monoclinic Fe7Pd3 (C2/m, monoclinic)
functional: r²SCAN
shear modulus: 46 GPa
Young's modulus: 127 GPa
observed: Fe7Pd3 (alloy, Fm-3m): Young's modulus = 72 GPa (295 K, vibrating reed)

ReTc3 (P63/mmc)
functional: r²SCAN
formation energy: 0.00 eV per atom

monoclinic Ni3PtSi4 (P21/m, monoclinic)
functional: r²SCAN
shear modulus: 92 GPa
Young's modulus: 236 GPa

Zr3O3N2 (C2/c)
functional: r²SCAN
density: 5.03 g/cm³
energy above competing phases: 59 meV/atom
cohesive energy: 7.24 eV/atom

rhombohedral LaSb3O6(PO4)2 (R-3m, rhombohedral)
functional: DD-RSH-CAM with spin-orbit coupling
theoretical excess of the least direct gap over the band gap by DD-RSH-CAM: 0.00 eV

tetragonal MgGa2Te4 (I-4, tetragonal)
functional: HSE
theoretical least direct gap: 2.37 eV
density: 4.89 g/cm³
energy above competing phases: -10 meV/atom

SiN (Cmc21)
functional: HSE
net magnetic moment: 0.00 μB per atom

monoclinic Na2MgNb4O8 (P2/m, monoclinic)
functional: r²SCAN
density: 5.74 g/cm³
energy above competing phases: 7 meV/atom
cohesive energy: 6.08 eV/atom

tetragonal SmRuGe (I4/mmm, tetragonal)
functional: r²SCAN
density: 8.67 g/cm³
energy above competing phases: -63 meV/atom
states at Fermi level: 0.35 per eV per atom

trigonal Sc4TiGe3 (P-31m, trigonal)
functional: r²SCAN
largest atomic moment: 1.00 μB
magnetisation: 0.00 T
size of the spin polarisation at Fermi level: 0.00 %
lead of parallel spins over the best other order: -4 meV per magnetic atom

Co2SbTe (P-6m2)
functional: r2SCAN+rVV10
formation energy: -0.03 eV per atom

cubic Co4B6O13 (I-43m, cubic)
functional: r2SCAN+U
net magnetic moment: 0.00 μB per atom

hexagonal Ti2WB6 (P6/mmm, hexagonal)
functional: r²SCAN
formation energy: -0.82 eV per atom

orthorhombic InAlP2 (Pmc21, orthorhombic)
functional: HSE
complexity factor of the holes in HSE06: 1.2
hole mass in HSE06, in the lightest direction: 0.31 mₑ
hole mass in HSE06, in the heaviest direction: 1.16 mₑ
least vertical distance from the holes' band to the next, near its edge, in HSE06: 0.06 eV
assured complexity factor of the holes in HSE06: 1.2
assured density-of-states mass of the holes in HSE06: 0.67 mₑ

triclinic Cs2SnTe3 (P-1, triclinic)
functional: r²SCAN
density: 4.30 g/cm³
energy above competing phases: -8 meV/atom
cohesive energy: 2.79 eV/atom

coccinite (HgI2), (001) facet
functional: r2SCAN+rVV10
surface energy: 0.12 J/m²